Simulation summary

Q: What does B1WC give for Bi<sub>2</sub>O<sub>6</sub>W (C2/m)?
A: The calculated band-gap energy is 3.10 eV.

Task: estimate the rigid-ion Morse (force field) result for Gd<sub>2</sub>O<sub>7</sub>Ti<sub>2</sub> (C2/m) (remark: without LO-TO splitting).
Answer: ω<sub>max</sub>(Γ) 925 1/cm

Task: estimate the r2SCAN+D4 result for Xe (Im-3m) (under 1.5 GPa).
Answer: calculated minimum vertical band gap 7.021 eV
When Xe (Fm-3m) at ambient pressure is measured, the band gap is 9.28 eV (experimental value quoted from Haensel et al.).

Q: What does DFT (PBEsol) give for Ca<sub>2</sub>Ge<sub>2</sub>Ni<sub>3</sub>P<sub>2</sub>Pd (C2)?
A: The density of states N(E) averaged over approximately E<sub>F</sub> ± 0.2 eV is 0.548 states/eV per atom.